Experimentally, KI (Fm-3m) has a volume of 43.78 Å³/atom (diffraction). According to PET-OMAD-S (machine-learned potential), KI (Fm-3m) has a volume of 43 Å³/atom.
In experiments on CaS (Fm-3m), the volume is 23.03 Å³/atom (diffraction). According to DFT (r2SCAN), rock-salt calcium monosulfide has a volume of 23 Å³/atom.